First-principles data

LDA run on Co4InGa (P-6m2) finished: D_calc = 9.761 g/cm^3, average nearest-neighbor distance ⟨dNN⟩ = 2.357 Å, a-axis lattice constant = 4.116 Å, lattice parameter c = 4.873 Å, d_avg (Co site to first-shell neighbours) = 2.598 Å
PBE run on Li2MgSb (P63/mmc, hexagonal) finished: heat of formation = -0.35 eV atom⁻¹
LAK run on GeCSi6 (R3, rhombohedral), -2% biaxial strain in the (0001) plane finished: N(E) within ~0.2 eV of EF = 0.114 states/eV per atom
MACE-MPA-0 (machine-learned potential) run on ordered Ga1.5Al0.5O3 (R3, rhombohedral) finished: elastic stiffness constant C44 = 87.28 GPa, ν_VRH = 0.294, aggregate compressional wave velocity VP = 7.759 km s⁻¹, vt (polycrystal) = 4.188 km s⁻¹, elastic-constant Debye temperature TD = 654.0 K
BLYP run on Pb2HfTiO6 (R3m, rhombohedral) finished: directionally averaged hole effective mass (harmonic mean) = 0.798 m0, energy difference ΔE with respect to the Imm2 phase = 1.77 meV/atom
SCAN run on InAuSb2 (P-4m2, tetragonal) finished: volume = 31.2 Å^3/atom
PBEsol run on ordered MnSe0.5Te0.5 (R3m, rhombohedral), spins ferromagnetic finished: volume = 27.0 Å^3/atom
r2SCAN run on TiMnO4 (Cmmm, orthorhombic) (remark: doubtful: it includes the strain energy of another functional's geometry) finished: heat of formation = -2.65 eV atom⁻¹
PBEsol run on cubic barium titanate finished: volume = 12.6 Å^3/atom [experiment: volume 12.86 Å³/atom (diffraction)]
PBE0@PBE run on AlBNP (P-6m2) finished: calculated minimum direct energy gap = 1.324 eV
r²SCAN+D4 run on AgAl4 (P-6m2, hexagonal), -1% biaxial strain in the (11-20) plane finished: N(E) within ~0.2 eV of EF = 0.348 states/eV per atom
r2SCAN run on WCu5 (P6322), at 9 GPa finished: volumetric strain = -4.215 %